DFT results

* Na₄Sc₃CrTe₈ (R3̄m): r2SCAN+rVV10 spacing between the uppermost valence band and the next one of like spin 0.00 eV
* BaPdSb (P63/mmc): r2SCAN+rVV10 average Bader volume of Ba 28.0 Å^3, average Bader volume of Pd 26.9 Å^3, average Bader volume of Sb 34.2 Å^3
* PbBi₂O₄ (C2/m): r2SCAN+rVV10 in-plane electron mass 0.90 m_0, DOS effective mass md* of the conduction band 1.5 m_0, CB effective density of states at room temperature 4.5e+19 cm⁻³, energy difference between the first and second conduction bands 0.32 eV, effective mass of a hole (m*h) 1.6 m_0, in-plane mh* 1.2 m_0
* C₂₉H₃₅NO₆ (P1): r2SCAN+rVV10 avg. Bader charge (C) 0.24 e, avg. Bader charge (H) 0.04 e, avg. Bader charge (O) -1.19 e, avg. Bader charge (N) -1.20 e
* ErSi₂ (I4₁/amd): r²SCAN average volume per atom 19 Å³/atom
* Ni2IrZnB (P4/mmm): r²SCAN average Bader volume of Ni 11.3 Å^3, average Bader volume of Ir 18.0 Å^3, average Bader volume of Zn 11.6 Å^3, average Bader volume of B 6.2 Å^3
* La₂CoCuGa (P2₁/m): r²SCAN average volume per atom 23 Å³/atom
* CoPt₆In (P4/mmm): r²SCAN K0 229 GPa
* CoSnO₃ (R3̄): r2SCAN+U electron effective mass 0.29 m_0
* Ca₃CeMn₄O₁₂ (Pm): r2SCAN+U magnetization 0.75 T, Fermi-level spin polarization 100 %
* HfPd2Ag (P4/mmm): r²SCAN N(EF) with SOC 0.31 per eV per atom
* Ca₃Cu₂Sn₃ (C2/m): r²SCAN plasma energy 3.81 eV, rms band velocity at the Fermi level 6.61 ×10⁵ m/s, ρ0 × λ 23.9 ×10⁻¹⁶ Ω m², lowest free-carrier plasma energy 2.75 eV, highest plasma frequency ωp in any direction 4.87 eV, resistivity–mean free path product along the best axis 15.9 ×10⁻¹⁶ Ω m²
* CaCuAl₃ (I4mm): r²SCAN imaginary part of the interband dielectric function at 0.5 eV 27, imaginary part of the interband dielectric function at 0.75 eV 27, imaginary part of the interband dielectric function at 1 eV 20, imaginary part of the interband dielectric function at 1.25 eV 16, imaginary part of the interband dielectric function at 1.5 eV 18, imaginary part of the interband dielectric function at 2 eV 24
* TlInS2 (R-3m): r²SCAN in-plane electron effective mass m*ab 0.33 m_0, electron effective mass along the c axis 0.20 m_0
* Sc₂SbS (R3̄m): r²SCAN volume-normalised absorption cross-section of a small spherical particle in water over 400–700 nm 17 μm²/μm³, volume-normalised absorption cross-section of a small spherical particle in water over 700–1350 nm 10 μm²/μm³
* Mg₂Pd₄BiSb (R3̄m): r²SCAN volume-normalised absorption cross-section of a small spherical particle in water over 400–700 nm 15 μm²/μm³, volume-normalised absorption cross-section of a small spherical particle in water over 700–1350 nm 8.6 μm²/μm³
* Nb₃SeI₃Cl₄ (P3m1): r2SCAN+rVV10 in-plane electron effective mass m*ab 3.5 m_0, electron effective mass along the c axis 1.6 m_0
* K2MnZr2Te6 (C2/m): r2SCAN+rVV10 magnetic moment per atom 0.0 μB/atom
* Bi₃SnO₇ (C222₁): HSE06 calculated Eg 0.7 eV
* TiVO₄ (C2): r2SCAN+U formation enthalpy -2.9 eV per atom
* YPtZnGe₂ (I4̄m2): r²SCAN average Bader volume of Y 16.0 Å^3, average Bader volume of Pt 23.0 Å^3, average Bader volume of Zn 13.1 Å^3, average Bader volume of Ge 18.9 Å^3
* LiCrP2O7 (P21): r2SCAN+U average volume per atom 11 Å³/atom [experimental value: volume = 11.38 Å³/atom (296 K, diffraction)]
* Li4CuTeO6 (C2): r2SCAN+U energy above the ground-state hull 0.0 meV atom⁻¹, mass density 4.69 g/cm³, ΔHf (incl. SOC) -1.782 eV per atom
* FeRhPtCu (F4̄3m): r²SCAN DOS at the Fermi level 0.27 per eV per atom